Ca2V2O7 in P-1 by r2SCAN+rVV10 (remark: doubtful: the cell isn't fully relaxed) → formation energy from the elements -3.05 eV/atom; vs experimental value: formation enthalpy = -3083 kJ/mol (298 K, Kubaschewski's thermochemical tables)
RbNaMg₂As₂ in P4mm by hybrid DFT (HSE06) → formation energy from the elements -0.73 eV/atom
CuHg₂GaTe₃S in P1 by GAM → formation energy from the elements -0.14 eV/atom
Pd₂Si in P4/nmm by PET-OMat-S (machine-learned potential) → formation energy from the elements -0.63 eV/atom; vs experimental value: Pd2Si (P-62m): formation enthalpy = -240 kJ/mol, or -0.828 eV/atom (298 K)